DFT results

crystal	space group	case	theory	remark	theoretical minimum direct band gap [eV]	experimental value
(111)-oriented Si surface	-	d_slab = 12.6 Å, hydrogen termination	DFT-LDA	-	1.630	bulk Si (diamond, Fd-3m): smallest direct gap = 3.4 eV (approximate)
(110)-oriented zinc-blende HgSe surface	-	film thickness 4.3 Å	GGA-PBEsol	-	1.123	bulk HgSe (F-43m): band gap = 0.0 eV (zero-gap material)
orthorhombic SSeSn₂	Pmc2₁, No. 26	isolated sheet, 3-layer stack	HSE06@PBE	-	1.510	-
matlockite-type BrFPb	-	-	HSE06@PBE	-	3.425	-
trigonal AlBN₂	P3m1, No. 156	-	PBEsol+D3(BJ)	-	5.106	-
rhombohedral GeS	R3m, No. 160	isolated sheet, 2-layer stack	rev-vdW-DF2	-	1.898	bulk GeS (Pnma): smallest direct gap = 1.6 eV (single crystal, room-temperature absorption)
(11-20)-oriented rhombohedral Li₂NbO₆Ta surface	R-3, No. 148	film thickness 7.7 Å	r²SCAN	-	3.237	-
AlGaN₂	-	(110)-oriented slab, ≈10-Å-thick layer, film plane {100} in the underlying cubic frame	HSE06@PBE	-	2.545	-
PbZnO2	P4mm	-	HSE	-	3.231	-
rhombohedral MoSeTe	R3m, No. 160	isolated sheet, 2-layer stack	HSE06@PBE	-	1.475	-
(10-10)-oriented WZ AlAs surface	-	film thickness 17.4 Å	HSE06@PBE	-	2.361	bulk AlAs (zincblende, F-43m): smallest direct gap = 3.14 eV (300 K, transmission)
InTe	P63/mmc	-	HSE	-	1.079	InTe (P63/mmc): band gap = 1.8 eV (film, 2 layers, scanning tunnelling spectroscopy)
(11-20)-oriented trigonal CdHgS₂ surface	P3m1, No. 156	film thickness 4.2 Å	HSE06@PBE	-	2.736	-
(10-10)-oriented 2H-CSi surface	P6₃mc, No. 186	d_slab = 8.0 Å, hydrogen termination	HSE06@PBE	-	4.234	bulk CSi (3C, F-43m): smallest direct gap = 6.0 eV (298 K)
Y2ScInN4	C2/m	-	GGA-PBEsol	-	1.377	-
GaSb	-	(11-20)-oriented slab, approximately 8 Å thick, with As on the outermost Sb sites	HSE	-	2.012	-
rhombohedral Sb₂SeTe₂	R3m, No. 160	isolated sheet, 1 layer thick	GLLB-SC	-	1.491	bulk Sb2SeTe2 (alloy, R-3m): band gap = 0.42 eV (98 K, FTIR)
(11-20)-oriented hexagonal O₂Ti surface	P6₂22, No. 180	film thickness 6.7 Å	GGA-PBE	-	2.679	bulk O2Ti (anatase, I41/amd): smallest direct gap = 3.5 eV
tetragonal As₂Ga₂InP	I-4m2, No. 119	-	HSE06@PBE	-	1.151	-
KI	-	(001) film, about 10 Å thick, with Na for the outermost K	HSE	-	4.496	-
(11-20)-oriented trigonal Ge₅Si surface	P3m1, No. 156	d_slab = 4.0 Å, hydrogen termination	RPBE	-	2.148	-
(110)-oriented zinc-blende CHf surface	F-43m, No. 216	film thickness 3.6 Å	HSE	-	1.322	-
trirutile Bi₂MgO₆	-	-	GGA-PBEsol	doubtful: the k-points may have missed a band edge, or a crossing of bands	0.513	optical gap = 1.8 eV (at an unstated temperature, on a degenerate n-type polycrystal)
(11-20)-oriented rhombohedral Al₂PSb surface	R3m, No. 160	film thickness 10.3 Å	HSE	-	1.409	-
low quartz (O₂Si)	-	-	HSE06@PBE	-	7.733	O2Si (P42/mnm): optical gap = 8.75 eV (single crystal, 290 K, optical absorption threshold)
zinc-blende AlP	F-43m	(110) surface, 5.8 Å film	PBE+D3	-	0.571	bulk AlP (zincblende, F-43m): smallest direct gap = 3.62 eV (300 K, excitonic gap, photoluminescence)
ZrO2	P42/nmc	(100) surface, 5.4 Å film	GLLB-SC	-	5.406	ZrO2 (tetragonal, P42/nmc): smallest direct gap = 5.87 eV (film, nanostructure, 5 nm layers in Al2O3 nanolaminate, Al2O3 absorption subtracted, optical transmission and reflection)
(100)-oriented monoclinic N₄NaScZn₄ surface	P2/m, No. 10	film thickness 5.8 Å	r2SCAN+D3(BJ)	-	1.066	-
Sb4Se3Te3	C2/m	sheet, 1 layer	HSE06@PBE	-	1.254	-
(110)-oriented zinc-blende GeSi surface	F-43m, No. 216	d_slab = 9.9 Å, hydrogen termination	HSE06@PBE	-	1.698	-
(0001)-oriented beta-N₄Si₃ surface	-	film thickness 5.8 Å	HSE	-	3.662	bulk N4Si3 (Fd-3m): band gap = 4.85 eV (powder, soft X-ray emission and absorption)
alpha-cristobalite GeO₂	P4₁2₁2, No. 92	-	LAK	-	3.944	GeO2 (rutile, P42/mnm): band gap = 4.68 eV (10 K, optical absorption)